PBEsol gives chromium gallium boride (Cr3GaB4) (space group Pmmm, no. 47) (under biaxial strain of +3.6% in the (001) plane) (remark: doubtful) a minimum distance from Ga to its nearest neighbors of 2.202 Å and a first-shell Ga bond distance (max.) of 2.202 Å. LDA gives aluminum gallium arsenide (Al2GaAs3) (space group I-4m2, no. 119) (under biaxial strain of +2% in the (110) plane) a strain perpendicular to the (110) plane of -2.029 %. PBEsol gives strontium tin titanium oxide (Sr2SnTiO6) (space group Amm2, no. 38) an enthalpy of formation of -2.7 eV per atom. MACE-MPA-0+D3(BJ) (machine-learned potential) predicts that calcium strontium zirconium oxide (CaSrZr2O6) (space group P4/mmm, no. 123) has a lowest optical phonon frequency at Γ (imaginary shown as negative) of -144.6 1/cm. GW (G₀W₀@PBE) predicts that α-SnSe (space group Pnma, no. 62) has a calculated E_gap of 0.9 eV. As measured, SnSe (Pnma) has a band gap of 0.86 eV (orthorhombic Pnma layered, 300 K, earlier reports). GFN1-xTB (tight binding) gives SiGe (space group P63mc, no. 186) (under biaxial strain of -1.5% in the (0001) plane) a volume per atom of 23 Å³/atom. optB88-vdW gives lanthanum cobalt gallium arsenide (La2Co2GaAs) (space group Imm2, no. 44) a volume per atom of 21 Å³/atom. PBE gives tantalum molybdenum carbide (TaMoC2) (space group R-3m, no. 166) a density of states at the Fermi level of 0.434 states/eV per atom and an average v_F of 6.148 10⁵ m/s. PET-OMat-S (machine-learned potential) gives indium gallium aluminum nitride (In3GaAl2N6) (space group P3m1, no. 156) a c44 of 63.46 GPa. PBE predicts that MnFePtNi (space group Cmmm) (at 1.5 GPa) has a net magnetic moment μ of 1.3 μB/atom. PBE0@PBE predicts that SnSi2O6 (space group C222, no. 21) has a calculated minimum direct band gap of 5.915 eV. HSE06@PBE predicts that Bi2Na2Se3S (space group Imm2, no. 44) has a calculated E_gap of 0.8 eV. PBE gives tantalum arsenide (TaAs) (space group P-62m, no. 189) a DOS near E_F (about ±0.2 eV) of 0.384 states/eV per atom, a direction-averaged Drude plasma frequency of 2.510 eV, a Drude plasma frequency for light polarized in the basal plane of 2.571 eV, a c-axis unscreened plasma energy of 2.385 eV, a ρ × λ (directional average) of 26.70 10⁻¹⁶ Ω m² and a ρλ figure of merit for basal-plane transport of 25.51 10⁻¹⁶ Ω m². WC predicts that PtCu (space group P4/mmm) (at 3 GPa) has a volume per atom of 13 Å³/atom. WC predicts that dolomite-type CdMgC2O6 ([1-100], [0001] shear strain component = +3.6%) (remark: doubtful) has a m_h* (harmonic average over directions) of 2.646 m₀. PBE0 gives strontium calcium magnesium silicide (SrCa2MgSi2) (space group Pmn21, no. 31) (remark: doubtful: the step to a band edge, which was taken from another method's bands, may not hold here) a calculated E_gap of 1.0 eV. PBE predicts that La3FeAl2O9 (space group P-3m1) (+3.6% shear strain between [1-100] and [11-20]) has a maximum site-projected spin moment of 3.952 μ_B, an energy difference ΔE with respect to the unstrained lattice of 3.861 meV per atom and a shearing stress (τ) of 3.845 GPa. PBEsol gives MnCoNi2 (space group Pmm2) (-3% biaxial strain in the (001) plane) a DOS near E_F (about ±0.4 eV) of 1.285 states/eV per atom, a spin polarisation near the Fermi level of 26.27 %, a maximum site-projected spin moment of 2.792 μ_B and an average in-plane normal stress (+ tensile, − compressive) of -10.15 GPa. MACE-MPA-0 (machine-learned potential) gives Ga2AsSb (space group P3m1, no. 156) an enthalpy of formation of -0.2 eV per atom. r2SCAN gives an ultrathin sheet of ZrHf2S4Se2 (uniaxial strain ε_xx = +0.8%, x ∥ shortest lattice vector) a calculated E_gap of 1.4 eV. HSE06@PBE gives Zr3N4 (space group Fd-3m) a calculated E_gap of 1.8 eV. In the lab, Zr3N4 (phase not stated) shows a band gap of 2.2 eV (approximate value). LDA gives lithium tantalum niobium oxide (Li2TaNbO6) (space group R-3, no. 148) (uniaxial strain ∥ [0001]: +2.4%) a volume per atom of 10 Å³/atom. PET-OMAD-S (machine-learned potential) gives yttrium aluminum nitride (YAlN2) (space group C2/m, no. 12) a volume per atom of 14 Å³/atom. PBE+U predicts that rubidium nickel oxide (Rb3Ni2O4) (space group Cc, no. 9) has an a-axis lattice constant of 11.69 Å, a lattice constant b of 6.091 Å, a c-axis lattice parameter of 10.48 Å and an angle β between the conventional lattice vectors a and c of 123.4 deg.